Calculated properties

PET-MAD-S 1.6+D3(BJ) (machine-learned potential) predicts that wurtzite aluminium antimonide has a volume of 29.1 Å³/atom. In experiments on AlSb (F-43m), the volume is 28.86 Å³/atom (diffraction).
HSE06 predicts that strontium scandium bismuth oxide (Sr₂ScBiO₆) (P4/mmm) has a calculated smallest direct gap of 1.090 eV.
PBE predicts that A15 PtV₃ (Pm3̄n) has a lattice constant a of 4.811 Å, a density of 10.38 g/cm³, a mean distance to the nearest neighbour of 2.476 Å, a shortest distance from Pt to its first shell of neighbours of 2.689 Å and a longest distance from Pt to its first shell of neighbours of 2.689 Å. In the lab, it shows a = 4.814 Å (A15).
PBE+U predicts that nickelous sulfate (Cmcm) has a volume of 11.1 Å³/atom. As measured, NiSO4 (Cmcm) has a volume of 10.68 Å³/atom (diffraction).
LDA gives copper chromium disulfide (R3m) (ε_biax = +1% in the (0001) plane) a largest spin moment on one atom of 2.778 μB. In the lab, unstrained CuCrS2 (R3m) shows an ordered moment of 2.37 μB (for Cr, by neutron diffraction).
PBE+D3(BJ) predicts that Ca2CdSnH8 (P4mm) has a density of 3.664 g/cm³, a mean distance to the nearest neighbour of 2.058 Å, a lattice constant a of 3.889 Å, a lattice constant c of 9.567 Å and a mean distance from the H site to its first shell of neighbours of 2.224 Å.
PBE+D3(BJ) gives Hf₂S₅SeTa (P3m1) (under uniaxial strain of +3% in the [11̄00] direction, other dimensions fixed) a mean distance to the nearest neighbour of 2.531 Å, a shortest distance from Ta to its first shell of neighbours of 2.498 Å and a longest distance from Ta to its first shell of neighbours of 2.643 Å.
r2SCAN gives a freestanding sheet of Cl₃Cr₂F₃ (remark: doubtful) a calculated band gap of 1.77 eV.
GW (G0W0 from PBE) gives ordered Si₀.₅Sn₀.₅ (F4̄3m) (under uniaxial strain of +2% in the [111] direction, other dimensions fixed) a calculated smallest direct gap of 0.690 eV.
r2SCAN+rVV10 predicts that nickel(IV) oxide (Cmcm) has a calculated band gap of 0.00 eV.
HSE03 gives cobalt(III) phosphate (P3₁21) a net moment of 0.67 μB/atom.
mBJ predicts that Ge₂HfO₈Sn (I4̄) (under uniaxial strain of +1.6% in the [001] direction, other dimensions fixed) has a calculated band gap of 3.88 eV.